Simulation summary

## HfTiGe$_2$Si$_2$ (C2)
LDA results
DOS within ~0.2 eV of E$_F$: 0.355 states/eV per atom

## Sn$_2$SSe, sheet, lattice fixed to that of Ge$_2$SSe
LDA results
electron affinity χ: 3.29 eV

## Hf$_3$SrBa$_2$O$_9$ (P4/mmm)
RPBE results
remark: doubtful
directional harmonic mean hole mass ⟨1/m$_h$*⟩⁻¹: 1.293 m0

## In2BiF (P4/nmm)
PBEsol results
heat of formation: -0.77 eV/atom

## FeAg (R-3m), +0.8% biaxial strain in the (10-10) plane
EAM (force field) results
average volume per atom: 15.0 Å^3/atom

## MgCdS$_2$ (R3m)
AM05 results
computed bandgap: 2.02 eV

## InGa2N3 (I-4m2), +2% uniaxial strain along [001]
PBE+D3(BJ) results
average volume per atom: 13.1 Å^3/atom

## B2 IrAl (Pm-3m)
rSCAN results
heat of formation: -1.01 eV/atom
experiment: formation enthalpy -185.5 kJ/mol (powder, direct synthesis calorimetry)

## AlScY$_2$N$_4$ (R3m), 10% unlike-species pairs, R3m ordering
PBEsol results
computed bandgap: 0.00 eV

## HgCd$_2$BeTe$_4$ (Pmm2)
MACE-MPA-0+D3(BJ) (machine-learned potential) results
remark: without LO-TO splitting
highest-frequency Γ mode without LO–TO splitting: 452 1/cm

## Ge$_4$N$_4$OS (Cm), -3% (001) biaxial strain
LDA results
length of lattice vector a: 5.533 Å
length of lattice vector b: 9.550 Å
c: 5.108 Å
density: 4.856 g/cm3
mean distance to the closest neighbouring atom: 1.830 Å
smallest first-neighbour distance of nitrogen: 1.811 Å

## AuScSi (P-6m2), -0.5% (0001) biaxial strain
PBEsol results
remark: doubtful: the average over energy may be far from the value at the Fermi level itself, and can even change the other way
DOS within ~0.2 eV of E$_F$: 0.377 states/eV per atom

## phoenicochroite (Pb$_2$CrO$_5$), +1.6% uniaxial deformation along [100]
PBEsol results
average volume per atom: 16.1 Å^3/atom
experiment: unstrained Pb2CrO5 (C2/m): volume 16.03 Å³/atom (diffraction)

## magnesium indium telluride (MgIn$_2$Te$_4$) (I-4)
AM05 results
computed minimum direct band gap: 1.164 eV

## TaBa$_2$ScO$_6$ (Amm2)
MACE-MPA-0 (machine-learned potential) results
softest optical mode frequency at q = 0 (negative if unstable): 84.51 1/cm

## CdHgSe2 (P-4m2), -1% biaxial strain in the (001) plane
PBE+D3(BJ) results
average volume per atom: 29.0 Å^3/atom